Simulation summary

Crystal  Symmetry  Theory  Volume [Å³ per atom]  expt.
tetragonal CsLaTe₄  No. 125  r²SCAN+rVV10  39  -
orthorhombic HgCoAlO₄  No. 74  PBE  11  -
hexagonal ZrIr₃B₂  No. 191  r²SCAN  13  -
tetragonal USi₂  -  r²SCAN  19  volume 18.14 Å³/atom (diffraction)
rhombohedral MgNi₄O₅  No. 166  r²SCAN+U  9  -
hexagonal LaCo₄Ni  No. 187  r²SCAN  15  -
tetragonal Eu₂ZrNb₂O₁₀  No. 88  r²SCAN  12  -
cubic ThIn  No. 227  PBEsol  28  ThIn (Pbcm): volume 29.22 Å³/atom (diffraction)